rhombohedral KAsF6 (R-3): theory against experiment

### Volume
| source | value | notes |
|---|---|---|
| PBE+D3 | 14.23 Å³/atom | calculated |
| GGA-PBE | 15.41 Å³/atom | calculated |
| MACE-MPA-0 (machine-learned potential) | 15.99 Å³/atom | calculated |
| PET-MAD-S 1.6 (machine-learned potential) | 13.71 Å³/atom | calculated |
| PBE+D4 | 14.49 Å³/atom | calculated |
| PBE0 | 15.05 Å³/atom | calculated |
| r²SCAN | 15.44 Å³/atom | calculated |
| HSE | 15.11 Å³/atom | calculated |
| LDA | 12.3 Å³/atom | calculated |
| measured | 14.17 Å³/atom | 291 K, diffraction |

### Highest zone-center phonon (calculated without LO-TO splitting)
| source | value | notes |
|---|---|---|
| GGA-PBE | 641.1 cm⁻¹ | calculated |
| r²SCAN | 671 cm⁻¹ | calculated |
| measured | 703 cm⁻¹ | powder, infrared absorption |

### Lattice constant c
| source | value | notes |
|---|---|---|
| GGA-PBE | 7.394 Å | calculated |
| measured | 7.274 Å | 291 K, diffraction |
| measured | 7.32 Å | single crystal, single-crystal XRD |

### Lattice constant a
| source | value | notes |
|---|---|---|
| GGA-PBE | 7.597 Å | calculated |
| measured | 7.39 Å | single crystal, single-crystal XRD |
| measured | 7.348 Å | 291 K, diffraction |